DFT results

r2SCAN gives V14Mn11C10 (I4/m) a V/N of 11.0 Å³/atom.
r2SCAN predicts that brezinaite (Cr3S4) (C2/m) has a V/N of 16.7 Å³/atom. In the lab, it shows a volume of 15.71 Å³/atom (diffraction).